First-principles data

compound & space group & functional & remark & result & measured \\
\hline
AlCrNbC & No. 186 & r²SCAN & - & intraband plasma frequency 1.86 eV; root-mean-square Fermi velocity 2.29 ×10⁵ m/s; product of resistivity and mean free path 36.3 ×10⁻¹⁶ Ω m²; lowest Drude plasma frequency 1.35 eV; maximum plasma frequency 2.06 eV; electrical resistivity times electron mean free path (ρ·λ) for transport along the best axis 30.9 ×10⁻¹⁶ Ω m² & - \\
ScAg$_{2}$YO$_{4}$ & No. 164 & r²SCAN shifted to the HSE06 gap & - & energy at which direct absorption first reaches 1 per micrometre 4.44 eV; calculated onset–gap separation (E$_{onset}$ − E$_{gap}$) 0.75 eV; energy at which direct absorption first reaches 10 per micrometre 4.50 eV; absorption coefficient at 589 nm from direct transitions 0.00 per μm; theoretical maximum power conversion efficiency of a 0.5 μm thick solar cell from direct absorption 0.0 % & - \\
Nb$_{6}$HI$_{11}$ & No. 56 & r²SCAN+rVV10 & - & cell volume per atom 33 Å³ per atom & Nb6HI11 (Pna21): volume 32.83 Å³/atom (diffraction) \\
HfAl$_{2}$O$_{5}$ & No. 63 & r²SCAN & - & B/G ratio 2.09; longitudinal speed of sound 7.04 km s⁻¹; transverse sound velocity 3.81 km s⁻¹; average speed of sound 4.25 km s⁻¹; Debye temperature θ$_{D}$ 568 K; lower limit of lattice thermal conductivity 1.6 W m⁻¹ K⁻¹ & - \\
Sn$_{2}$Ag$_{2}$Y & No. 129 & r²SCAN & - & density of states at the Fermi level with spin-orbit coupling 0.30 per eV per atom & - \\
rubidium potassium neptunium selenide (Rb₃KNp₂Se₆) & C2/m, monoclinic & r²SCAN+rVV10 & - & minimum neptunium–selenium bond distance d$_{min}$ 2.68 Å; minimum potassium–selenium bond distance d$_{min}$ 3.20 Å; minimum rubidium–selenium bond distance d$_{min}$ 3.29 Å & - \\
NpPb$_{2}$Tl$_{2}$O$_{6}$ & No. 12 & r²SCAN shifted to the HSE06 gap & - & energy at which direct absorption first reaches 1 per micrometre 3.48 eV; calculated onset–gap separation (E$_{onset}$ − E$_{gap}$) 0.62 eV; energy at which direct absorption first reaches 10 per micrometre 3.80 eV; absorption coefficient at 589 nm from direct transitions 0.00 per μm; theoretical maximum power conversion efficiency of a 0.5 μm thick solar cell from direct absorption 2.4 % & - \\
Hf$_{4}$As$_{3}$P & No. 164 & r²SCAN & metallic, and in good metals electrons carry most of the heat & B/G ratio 1.76; longitudinal speed of sound 4.84 km s⁻¹; transverse sound velocity 2.75 km s⁻¹; average speed of sound 3.06 km s⁻¹; Debye temperature θ$_{D}$ 340 K; lower limit of lattice thermal conductivity 0.80 W m⁻¹ K⁻¹ & - \\
ZnNi$_{4}$Ti & No. 216 & r²SCAN & - & L* (CIELAB colour) 82; a* -3; yellowness (b*) -1; CIELAB chroma C* 3 & - \\
InTlCs$_{2}$Br$_{6}$ & No. 14 & r²SCAN+rVV10 & - & centre of gravity of the occupied In 5s states with respect to the top of the valence band -6.14 eV; indium 5p occupation number per atom 1.5; bromine 4p occupation number per atom 5.5; centre of gravity of the occupied Br 4p states with respect to the top of the valence band -1.74 eV & - \\
CaBa$_{2}$B$_{18}$ & No. 123 & r²SCAN & - & stiffness coefficient c$_{11}$ 414 GPa; stiffness coefficient c$_{12}$ 20.5 GPa; stiffness coefficient c$_{13}$ 21.1 GPa; stiffness coefficient c$_{33}$ 411 GPa; stiffness coefficient c$_{44}$ 81.3 GPa; stiffness coefficient c$_{66}$ 94.6 GPa & - \\
SnULi$_{2}$Te$_{4}$ & No. 10 & r²SCAN+rVV10 & - & max. atomic-sphere spin moment m$_{s}$ 2.21 Bohr magnetons & - \\
Mn$_{2}$C$_{3}$O$_{9}$ & No. 1 & HSE06 & - & calculated electronic band gap 2.3 eV & - \\
Zn$_{2}$PI & No. 122 & r²SCAN+rVV10 & - & ΔE$_{hull}$ 0.0 meV atom⁻¹; cohesive energy (E$_{coh}$) 2.52 eV/atom; density 4.75 g/cm3; ΔH$_{f}$ (incl. SOC) -0.420 eV/atom & - \\
Pa$_{2}$TlNa$_{3}$Te$_{6}$ & No. 12 & r²SCAN+rVV10 & - & m$_{e}$*[010] 5.9 m_e; electron effective mass in a direction tilted 4 degrees from the perpendicular to the ab plane 6.8 m_e; m$_{e}$* (4° from [100]) 32 m_e & - \\
SnPt$_{6}$Mn & No. 123 & r²SCAN & - & intraband plasma frequency 4.46 eV; root-mean-square Fermi velocity 4.07 ×10⁵ m/s; product of resistivity and mean free path 11.1 ×10⁻¹⁶ Ω m²; lowest Drude plasma frequency 4.32 eV; maximum plasma frequency 4.53 eV; electrical resistivity times electron mean free path (ρ·λ) for transport along the best axis 11.0 ×10⁻¹⁶ Ω m² & - \\
Ti$_{2}$Ac$_{3}$LiO$_{9}$ & No. 164 & r²SCAN & - & non-SOC r2SCAN band gap 3.39 eV & - \\
Ru$_{2}$ScGe & No. 123 & r²SCAN & - & magnitude of the Ru quadrupole coupling constant 46.3 MHz; highest nuclear quadrupole resonance frequency of ruthenium 12.4 MHz; principal component of the electric field gradient at the germanium site 6.63 ×10²¹ V/m²; Ge quadrupolar asymmetry parameter η$_{Q}$ 0.00; magnitude of the Ge quadrupole coupling constant 31.4 MHz; highest nuclear quadrupole resonance frequency of germanium 5.24 MHz & - \\
Sn$_{2}$GaMg$_{6}$ & No. 71 & r²SCAN & - & G 30.3 GPa; Young's modulus E 74.4 GPa; negative ratio of transverse to axial strain 0.23; density 3.39 g/cm3; bulk modulus B 45.7 GPa; universal anisotropy factor A$_{U}$ 0.09 & - \\
AlInBa$_{3}$Ge$_{2}$ & No. 44 & r²SCAN & - & real part of the relative permittivity at 633 nm 8.8; ε″(633 nm) 15 & - \\
C8H8F4I2N2 & P21/c & r²SCAN+rVV10 & - & carbon 2p occupation number per atom 2.6; centre of gravity of the occupied C 2p states with respect to the top of the valence band -4.75 eV; hydrogen 1s occupation number per atom 0.7; centre of gravity of the occupied H 1s states with respect to the top of the valence band -4.57 eV; nitrogen 2p occupation number per atom 3.6; centre of gravity of the occupied N 2p states with respect to the top of the valence band -2.51 eV & - \\
Ga$_{2}$Ir$_{3}$Hf & No. 123 & r²SCAN & - & reflectivity at 450 nm 46 %; reflectivity at 550 nm 49 %; reflectivity at 633 nm 46 %; reflectivity at 650 nm 45 % & - \\
In$_{2}$La$_{2}$Sr & No. 127 & r²SCAN & - & magnitude of the La quadrupole coupling constant 56.1 MHz; highest nuclear quadrupole resonance frequency of lanthanum 12.0 MHz; principal component of the electric field gradient at the indium site -8.45 ×10²¹ V/m²; In quadrupolar asymmetry parameter η$_{Q}$ 0.38; magnitude of the In quadrupole coupling constant 158 MHz; highest nuclear quadrupole resonance frequency of indium 26.0 MHz & - \\
Sn$_{2}$Pt$_{4}$LaCa & No. 187 & r²SCAN & - & unscreened Drude plasma frequency ħω_p 5.12 eV; minimum Drude plasma frequency over polarization directions 4.09 eV; lowest plasmon frequency 12.70 eV; localised surface plasmon Q factor (−ε$_{1}$/ε$_{2}$) for 633 nm light 0.35; solar energy absorption of an opaque layer 39 %; fraction of daylight transmitted by a 10-nm-thick film 42 % & - \\